DFT results

Experimentally, Ba2BiTaO6 (R-3) has a band gap of 3.2 eV (film, 40 nm, optical absorption). Within HSE06, monoclinic Ba2BiTaO6 (uniaxially strained by +1.5% along [001], zero transverse strain) is found to have a calculated E_g of 3.49 eV.

VHfSe3Te [Pm] was studied in PBEsol+DMFT, where its calculated E_g equals 0.00 eV.

Within r²SCAN-L, CaNi2Sb2 [P4/nmm] is found to have a calculated E_g of 0.00 eV.

In the lab, unstrained LuVO4 (I41/amd) shows a band gap of 3.8 eV (single crystal). Within PBEsol, zircon-type LuVO4 [I41/amd] (+1.5% (001) biaxial strain) is found to have a calculated E_g of 2.89 eV.

NbC2 [P6/mmm] (constrained to the NbB2 lattice) was studied in PBEsol, where its calculated E_g equals 0.00 eV.

Within TASK, stannite Cu2HgSiTe4 [I-42m] (under uniaxial strain of -1% in the [100] direction) is found to have a calculated E_g of 0.57 eV.

Ti8SnGeN4O2 [Imm2] was studied in HSE06, where its calculated E_g equals 0.00 eV.

As measured, Ta3Au (Pm-3n) has a band gap of 0 eV (A15, a metal, no gap). A15 Ta3Au [Pm-3n] was studied in vdW-DF-cx, where its calculated E_g equals 0.00 eV.

Within r²SCAN+rVV10, SnGe3Se2Te2 [R3m] (uniaxially strained by -2.25% along [1-100], zero transverse strain) is found to have a calculated E_g of 0.27 eV.

Within LDA, MgSn5O6 [P4mm] (+1% (001) biaxial strain) is found to have a calculated E_g of 0.62 eV.

Within sX-LDA, Au2Al3 [P-3m1] is found to have a calculated E_g of 0.00 eV.

Sr4ZnCdO6 [C2/m] (under 2 GPa) was studied in vdW-DF-cx, where its calculated E_g equals 1.01 eV.

Within HSE06, ordered MgS0.2Te0.8 [Imm2] is found to have a calculated E_g of 2.86 eV.

HfTi2Zn2Al2 [C2/m] was studied in HSE06, where its calculated E_g equals 0.00 eV.

Within BEEF-vdW, Ni3Sb2 [Ibam] (constrained to the Pd3Sb2 lattice) is found to have a calculated E_g of 0.00 eV.

Experimentally, InSb0.5As0.5 (alloy, zinc blende, F-43m) has a band gap of 0.11 eV (film, 5 K, magneto-infrared transmission). ordered InSb0.5As0.5 [P-4m2] (under uniaxial strain of -1% in the [110] direction) was studied in revTPSS, where its calculated E_g equals 0.00 eV.

Within PBEsol+U, GdSbO4 [P2/c] is found to have a calculated E_g of 2.28 eV.

ZrMo3 [Immm] (constrained to the TiMo3 lattice) was studied in mBEEF, where its calculated E_g equals 0.00 eV.

Ti3Ru3C4 [P3m1] was studied in LDA (remark: doubtful: the gap is so narrow that the bands may be crossed or inverted), where its calculated E_g equals 0.05 eV.

Yb2Sc2O [P4/mmm] (under 8 GPa) was studied in HSE06 (remark: 4f levels left out), where its calculated E_g equals 0.00 eV.

In the lab, ZnTe (F-43m) at ambient pressure shows a band gap of 2.39 eV (2 K). ZnTe [Pnma] (under 1 GPa) was studied in MS-PBEl, where its calculated E_g equals 1.15 eV.

ZrVF6 [I4/mmm] was studied in r²SCANh, where its calculated E_g equals 2.73 eV.

Within revTPSS, F [I4/m] (at 8 GPa) is found to have a calculated E_g of 2.89 eV.

Within MS0, NiAg2CuO4 [P2/m] (+1% (001) biaxial strain) is found to have a calculated E_g of 0.00 eV.